According to PW91, a CoPdO2 delafossite(10-10) slab (4.1 Å film) has a work function of 5.7 eV. In experiments on CoPdO2 (R-3m), the work function is 7.8 eV (single crystal, (0001) face, scanning tunnelling microscopy).